BaBeHP (P3m1) by r2SCAN+D4 -> volume per atom 17.2 Å^3/atom
BaPRuZn (P4/nmm) by PET-OMAD-S (machine-learned potential) -> volume per atom 23.1 Å^3/atom
N5Sc6 (C2/m) by DFT-PBEsol -> volume per atom 12.3 Å^3/atom
AcI2O4Sr2Y (Amm2) by DFT-PBEsol -> volume per atom 23.5 Å^3/atom
GeLa (P21/m) by DFT-HSE06 -> volume per atom 26.9 Å^3/atom; vs observed: GeLa (Cmcm): volume 26.46 Å³/atom (diffraction)
O8Sb2SrZr (Cmmm) by SevenNet-l3i5+D3(BJ) (machine-learned potential) -> volume per atom 13.6 Å^3/atom
InScSe2 (R-3m) by DFT-HSE06 -> volume per atom 25.6 Å^3/atom
Al3CuMoNb (P63mc) by DFT-r2SCAN -> volume per atom 14.5 Å^3/atom
Cu2NiTi5 (I4/mmm) by DFT-HSE06 -> volume per atom 14.7 Å^3/atom
LaGa3 (C2/m) by DFT-PBEsol -> volume per atom 20.9 Å^3/atom
WMo2S4Te2 (Cm) by r2SCAN+D3(BJ) -> volume per atom 20.5 Å^3/atom
Ba2SrAlO (P4/mmm) by DFT-HSE06 -> volume per atom 31.2 Å^3/atom
BaCaO6ScTa (F-43m) by MACE-MPA-0 (machine-learned potential) -> volume per atom 13.8 Å^3/atom
MgHg2Se2S (P1) by DFT-PBEsol -> volume per atom 26.7 Å^3/atom
Pd2SSe3 (P-3m1) by HSE06+D3(BJ) -> volume per atom 18.0 Å^3/atom
AsPd2Te (P21/c) by DFT-r2SCAN -> volume per atom 19.7 Å^3/atom